DFT results

r²SCAN gives RbK2InCl4 (P2/m) (+0.75% biaxial strain in the (001) plane) (remark: without LO-TO splitting) a top optical phonon of 147 cm⁻¹.
N12 gives K4OCl2 (I4/mmm, #139) (remark: without LO-TO splitting) a top optical phonon of 299 cm⁻¹.
PET-OMAD-S (machine-learned potential) gives In2Ga5As6Sb (R3m) (remark: without LO-TO splitting) a top optical phonon of 258 cm⁻¹.
HSE06 predicts that the lanthanum indium telluride La2InTe (P4/mmm, #123) (remark: without LO-TO splitting) has a top optical phonon of 138 cm⁻¹.
r²SCAN gives intermetallic Au3Zn2Al (Cmmm, #65) (remark: without LO-TO splitting) a top optical phonon of 252 cm⁻¹.
Experimentally, unstrained P (orthorhombic A17 black phosphorus, Cmce) has a highest zone-centre phonon of 467 cm⁻¹ (Raman). optPBE-vdW predicts that black phosphorus (+1.5% shear deformation between [100] and [001]) (remark: without LO-TO splitting) has a top optical phonon of 451 cm⁻¹.
rVV10 predicts that the magnesium vanadium iodide MgVI4 (R-3m, #166) (+2.4% [11-20] uniaxial strain) (remark: without LO-TO splitting) has a top optical phonon of 263 cm⁻¹.
GGA-PBEsol gives intermetallic LiTiPtAl (F-43m, #216) (remark: without LO-TO splitting) a top optical phonon of 443 cm⁻¹.
GGA-PBEsol gives CuAlSe2 (copper aluminum diselenide) (P4_2/m, #84) (remark: without LO-TO splitting) a top optical phonon of 426 cm⁻¹.
HSE06 gives AuLaPbSeTe2 (Cmcm, #63) (using the PbLaAgSeTe2 cell parameters) (remark: without LO-TO splitting) a top optical phonon of 149 cm⁻¹.
PET-MAD-S 1.6 (machine-learned potential) gives intermetallic MgLaAgAu (R3m, #160) (remark: without LO-TO splitting) a top optical phonon of 229 cm⁻¹.
MACE-MPA-0 (machine-learned potential) predicts that the barium strontium zirconium oxide Ba2SrZr3O9 (P3m1, #156) (remark: without LO-TO splitting) has a top optical phonon of 763 cm⁻¹.